DFT results

A-type Y2O3 [P-3m1], P substituting for O (6-fold site), 1 in 18
functional: r2SCAN
net spin moment of the cell: 1 μB

ReMoS3Se [P2/m, monoclinic], 2D slab, layer count 1
functional: LDA
remark: doubtful
work function: 4.84 eV

A15 AlNb3 [Pm-3n, cubic], As substituting for Nb (As_Nb), 1 out of 24
functional: r²SCAN+SOC
substitution energy: -0.63 eV

Au3Sc4Ge [R-3m, rhombohedral], (10-10) facet, 5.5 Å thin film
functional: PET-MAD-S 1.6 (machine-learned potential)
surface energy: 1.27 J/m2

Mg4SeTe3 [R3m, rhombohedral], (11-20) facet, 11.2 Å thin film
functional: MS0
electron affinity: 2.99 eV

Zr [Fm-3m, cubic], (110) facet, 7.9 Å thin film
functional: PBEsol+SOC
density of states within about 0.2 eV of the Fermi level: 1.522 states/eV per atom

In3MnZr [P2/m, monoclinic]
functional: PBEsol
remark: not the ground state
net magnetic moment: 0.68 μB/atom

NiCu2Sn4 [C2/m], (010) surface, 6.2 Å film
functional: PBEsol
work function: 4.45 eV

AlAg5 [P4/mmm, tetragonal], neutral Al monovacancy (V_Al), supercell of 24 atoms
functional: r²SCAN+D3(BJ)-ATM
remark: doubtful
density of states within about 0.4 eV of the Fermi level: 0.299 states/eV per atom

SnO, N substituting for O (N_O) in a sheet, 12.5% N doping
functional: LDA
work function: 5.22 eV

HfSi [C2/c]
functional: SevenNet-0 (machine-learned potential)
shear modulus (Hill average): 56.36 GPa
Young's modulus (Hill average): 150.9 GPa
Poisson's ratio (Hill average): 0.338
longitudinal speed of sound in a polycrystal: 4.805 km/s
transverse speed of sound in a polycrystal: 2.375 km/s
elastic Debye temperature: 307.7 K

Nb10Ta [C2/m, monoclinic], (001) facet, 14.1 Å thin film
functional: HSE06
theoretical band gap: 0.00 eV

Al2Ag2S3Te [C2, monoclinic]
functional: HSE06
theoretical widest gap near the Fermi level: 2.610 eV
theoretical gap between filled and empty levels: 2.610 eV

TiTa2NbMo4 [R-3m], (11-20) surface, 11.3 Å film
functional: HSE12
remark: doubtful: it includes the strain energy of another functional's geometry
surface energy: 2.79 J/m2

GaFeV [I4mm, tetragonal], (110) facet, 10.0 Å thin film
functional: r²SCAN+rVV10
density of states within about 0.2 eV of the Fermi level: 0.848 states/eV per atom

NiCo [P-6m2, hexagonal]
functional: BEEF-vdW
net magnetic moment: 1.17 μB/atom
observed: NiCo (alloy, Fm-3m): saturation moment per atom 1.235 μB (magnetic induction)